Calculated properties

1. Li2AuSb (F-43m, cubic): r2SCAN calculated E_gap 0.00 eV
2. MgZn3Hg2Te2Se4 (Cm, monoclinic): HSE06 density 5.972 g/cm3, average nearest-neighbor distance ⟨d_NN⟩ 2.543 Å, cell parameter a 22.19 Å, b-axis length 4.270 Å, lattice parameter c 7.001 Å, conventional unit-cell parameter β 90.24 °
3. B2AsP (P-4m2), 3 + 3 superlattice: PBEsol onset energy of strong light absorption (abs. coeff. 10/μm) 3.368 eV, reflectance R at λ = 589 nm 29.67 %, index of refraction at 589 nm 3.393, 589 nm extinction coefficient 0.006, index of refraction at 193 nm 2.336, 193 nm extinction coefficient 3.563
4. PrNi2In (Pmma, orthorhombic): PBEsol atomic volume 17.8 Å³/atom
5. WC-type zirconium monotelluride: WC average DOS within approximately ±0.4 eV of the Fermi level 0.261 states/eV per atom
6. zinc gallium selenide (P-42m, tetragonal): r2SCAN CBM effective mass 0.16 m₀
7. NbAsP (Cm, monoclinic): PET-OMAD-S (machine-learned potential) shear modulus (VRH average) 81.65 GPa, E_VRH 203.7 GPa, Voigt-Reuss-Hill Poisson ratio ν_VRH 0.247, longitudinal wave velocity of the polycrystalline aggregate 6.075 km/s, transverse elastic wave velocity in the polycrystal 3.521 km/s, θ_D^el 455.1 K
8. Ti2Cu5Ni5 (Pmmm), 1 + 1 superlattice: HSE06 average DOS within approximately ±0.4 eV of the Fermi level 0.323 states/eV per atom
9. ordered PdPtSi0.5Ge0.5 (P3m1, trigonal), 2/2 SL: PBEsol E_form -0.60 eV atom⁻¹
10. Hf2Ta2WRu (P4/mmm, tetragonal), 1/1 SL: MACE-MPA-0 (machine-learned potential) C44 45.29 GPa, frequency of the highest optical mode at Γ in the computed cell 178.7 cm⁻¹, Voigt-Reuss-Hill Poisson ratio ν_VRH 0.360, longitudinal wave velocity of the polycrystalline aggregate 4.280 km/s, transverse elastic wave velocity in the polycrystal 2.004 km/s, θ_D^el 255.4 K
11. ordered Mg0.5Zn0.5PbBi2 (P4/mmm, tetragonal), 2/2 SL: HSE06 calculated E_gap 0.00 eV
12. CuAu-ordered copper indium diselenide: PBEsol+D3(BJ) E_form -0.33 eV atom⁻¹; vs experimental value: CuInSe2 (I-42d): formation enthalpy = -200 kJ/mol
13. Ti2Ru3BiSb (R3m, rhombohedral), 2/2 SL: MACE-MPA-0 (machine-learned potential) atomic volume 17.4 Å³/atom
14. YPtNiIn (P63mc, hexagonal): MACE-MPA-0 (machine-learned potential) bulk modulus B_0 105 GPa
15. Ti2Pd3Pt3 (R-3m, rhombohedral), 2/2 SL: r2SCAN E_form -0.81 eV atom⁻¹
16. tantalum(IV) sulfide, 2D slab, untwisted bilayer, S facing a hollow of the other layer: r2SCAN+D3(BJ) cell parameter a 3.325 Å, average nearest-neighbor distance ⟨d_NN⟩ 2.468 Å, vertical distance between the top and bottom atoms 9.226 Å, center-to-center interlayer distance 6.120 Å
17. BaMg2Co (Cmcm, orthorhombic): PBEsol+DMFT maximum dynamically screened moment of a d shell in the paramagnetic state 0.468 μ_B, largest instantaneous d-electron local moment 1.307 μ_B, effective mass enhancement 1.612
18. ordered SrYCuSe0.5S0.5Te2 (Amm2, orthorhombic): PBEsol atomic volume 25.9 Å³/atom
19. HfPdRuCu (P4/mmm), 1 + 1 superlattice: TM average DOS within approximately ±0.4 eV of the Fermi level 0.582 states/eV per atom
20. Mg5Y (Cmmm, orthorhombic): vdW-DF2 calculated E_gap 0.00 eV
21. ordered Hf0.5Ti0.5Br1.5Cl1.5 (P-31m, trigonal), 2/2 SL: r2SCAN+D3(BJ) (remark: doubtful: the k-mesh, or the interpolation on it, may be too coarse) spin polarization ratio near the Fermi energy 75.09 %, maximum site-projected spin moment 1.299 μ_B
22. Mn2Ir5Rh5 (Pmma, orthorhombic), 2/2 SL: PBEsol mean Ir–neighbor distance (12 nearest neighbors) 2.672 Å
23. Ti2CuAl3 (P-6m2, hexagonal): LDA (remark: doubtful: it includes the strain energy of another functional's geometry) E_form -0.35 eV atom⁻¹
24. Y3PSb2 (I4/mmm, tetragonal): r2SCAN E_form -1.51 eV atom⁻¹
25. wurtzite InP (P63mc): PBEsol shear modulus (VRH average) 31.97 GPa, E_VRH 82.68 GPa, C11 112.8 GPa, C12 48.84 GPa, C13 36.42 GPa, C33 130.7 GPa; vs experimental value: InP (F-43m): shear modulus = 34.3 GPa (isotropic average of measured elastic constants); InP (zincblende, F-43m): Young's modulus = 92 GPa (single crystal, 300 K, any direction within (111) plane, derived from measured elastic constants, ultrasound velocity)
26. Sc4CuAuZnAl (R3m, rhombohedral), 1/1 SL: HISS calculated E_gap 0.00 eV
27. V3Cr3Au2 (R-3), 2 + 2 superlattice: SevenNet-0 (machine-learned potential) E_form 0.09 eV atom⁻¹
28. NbSeS (R3m, rhombohedral), 1/1 SL: HSE06+D3(BJ) atomic volume 19.1 Å³/atom
29. Ti2CrWMn2 (P4mm, tetragonal), 1/1 SL: r2SCAN average DOS within approximately ±0.4 eV of the Fermi level 0.550 states/eV per atom
30. Ag3Sn (Imm2, orthorhombic): rev-vdW-DF2 average DOS within approximately ±0.4 eV of the Fermi level 0.292 states/eV per atom
31. ZrTaV2Ge2 (P4mm): HSE06 (remark: doubtful: it includes the strain energy of another functional's geometry) E_form -0.67 eV atom⁻¹
32. ordered Hf0.5Zr0.5RhPdAg (Pmmm, orthorhombic), 2/2 SL: PBEsol atomic volume 15.8 Å³/atom